LuCu2 (Imma): theory against experiment

Band gap. Calculations give 0.00 eV with DFT (PBE) and 0.00 eV with r2SCAN meta-GGA. Measurements give 0 eV (a metal, no gap).